First-principles data

According to MACE-MPA-0 (machine-learned potential), tetragonal C4 Mo1 V3 (space group I4/mmm) has a volume per atom of 9 Å^3/atom.

According to PBEsol, cubic Al1 Cr6 P1 (space group Pm$\bar{3}$) has a volume per atom of 11 Å^3/atom.

According to PBEsol, orthorhombic Pd3 Ti1 (space group Pmmn) (+1.5% biaxial strain parallel to (001)) has a volume per atom of 15 Å^3/atom. Measurements on unstrained Pd3 Ti1 (Pm-3m) find a volume of 13.94 Å³/atom (diffraction).

At the PBEsol level, hexagonal Pt2 Si3 (space group P6$_{3}$/mmc) (+1% biaxial strain parallel to (10$\bar{1}$0)) shows a volume per atom of 16 Å^3/atom.